DFT results

- W2VCr2N5 in No. 160: GGA-PBEsol (remark: doubtful) cell volume per atom 9 Å³/atom
- TiCo2CuAlGa in Amm2: r²SCAN cell volume per atom 12 Å³/atom
- GaBiS2 in R-3m: GAM electron band mass 0.19 m₀
- NaAc2FeSe6 in No. 225: r²SCAN magnetic moment per atom 0.3 μB per atom
- CsAgZnSe2 in No. 67: GW (G0W0 from r2SCAN) theoretical smallest direct gap 3.205 eV
- Sr2HfSbO6 in No. 14: r²SCAN N(E) within ~0.4 eV of E_F 0.196 states/eV per atom
- Na2SnBrI3 in No. 107: HSE mass per unit volume 3.390 g/cm3, mean NN distance 2.917 angstrom, cell length a 6.196 angstrom, cell parameter along the c axis 15.96 angstrom, mean radius of the first coordination shell around the sodium site 3.789 angstrom
- scheelite-type calcium selenate: PBEsol+D3(BJ) electron band mass 0.55 m₀
- Sr3PbSn2O9 in No. 164: optPBE-vdW (remark: doubtful: it includes the strain energy of another functional's geometry) E_form -2.2 eV/atom
- Ti4VIn3 in No. 139, +1% uniaxial strain along [100]: SG4 N(E) within ~0.2 eV of E_F 0.623 states/eV per atom, elastic strain energy 0.519 meV/atom, longitudinal stress in uniaxial tension (+) or compression (−) 0.990 GPa
- H2V2O5 in No. 12, -1.2% biaxial strain in the (001) plane: PET-OMat-S (machine-learned potential) cell volume per atom 10 Å³/atom
- AgAlS2 (silver aluminum disulfide) in No. 156, +3% shear strain between [1-100] and [0001]: r²SCAN elastic strain energy 1.129 meV/atom, shearing stress 0.672 GPa
- CoNiAg2Al6 in No. 38: HISS theoretical E_gap 0.0 eV
- C28H20F4N6 in No. 11, at 3 GPa: optPBE-vdW (remark: doubtful: the cell isn't fully relaxed) lowest ω_opt(Γ) (< 0 if imaginary) -33.36 cm⁻¹
- Ag2HfWO6 in Fm-3m: GGA-PBEsol electron band mass 0.33 m₀
- BaCa2GaO4F in No. 140: HSE cell length a 6.657 angstrom, cell parameter along the c axis 11.15 angstrom, mass per unit volume 4.976 g/cm3, mean NN distance 2.134 angstrom
- ordered Mg0.6Hg0.2Zn0.2S in No. 160: TASK theoretical E_gap 2.4 eV
- Nb4Ni3Rh5 in No. 6: r²SCAN average Rh-site bond length (6 nearest neighbors) 2.546 angstrom
- HgGeSe in No. 156: rev-vdW-DF2 N(E) within ~0.2 eV of E_F 0.144 states/eV per atom, VRH shear modulus G 7.10 GPa, Young's modulus (Voigt–Reuss–Hill average) 18.94 GPa, C11 36.60 GPa, C12 6.72 GPa, C13 17.31 GPa
- SnSi4Ge4C in No. 8, +1.5% biaxial strain in the (100) plane: r2SCANh+SOC elastic strain energy 5.398 meV/atom, mean biaxial stress (tension positive) 2.855 GPa
- ordered Cs1.5Rb0.25K0.25CuP in No. 8: r²SCAN electron band mass 0.38 m₀
- A15 V3Pt in No. 223, at 4.5 GPa: TM cell volume per atom 13 Å³/atom; vs experiment: V3Pt (Pm-3n) at ambient pressure: volume = 13.89 Å³/atom (diffraction)
- CoPt7 in No. 139: SOGGA magnetic moment per atom 0.4 μB per atom
- Li2CaAsP in Fmm2, Fmm2 order: r²SCAN cell volume per atom 18 Å³/atom
- Zr6InSi in No. 187: HSEsol N(E) within ~0.2 eV of E_F 0.449 states/eV per atom
- C8H28F6N2O4V2 in No. 2, at 1 GPa: HSE06+D3(BJ) theoretical E_gap 4.5 eV
- MoCo4Cu in No. 97: BEEF-vdW magnetic moment per atom 0.6 μB per atom
- ScIr2Cd in No. 225: optB86b-vdW C44 103.2 GPa, Hill-averaged Poisson ratio 0.345, longitudinal wave velocity of the polycrystalline aggregate 4.387 km s⁻¹, isotropic aggregate V_S 2.133 km s⁻¹, Debye temperature Θ_D from the average sound velocity 279.9 K
- Ag3InP2O8 in No. 12, -1.5% biaxial strain in the (001) plane: AK13 electron band mass 0.52 m₀
- PdCu15 in No. 187: HSE12s cell volume per atom 12 Å³/atom
- LiZrCoSi in No. 216: r²SCAN E_form -0.6 eV/atom
- Fe2Co2Cu5Au3 in No. 8, on the lattice of Fe2Co2Ni5Au3: GGA-PBEsol magnetic moment per atom 0.7 μB per atom